Computed values

compound  measured  method  result
marcasite-type OsAs₂  volume 16.82 Å³/atom (diffraction)  PET-OMat-S (machine-learned potential)  volume 17.4 Å³ per atom
rhombohedral perovskite AlBiO₃  -  MACE-MPA-0 (machine-learned potential)  formation energy -2.23 eV per atom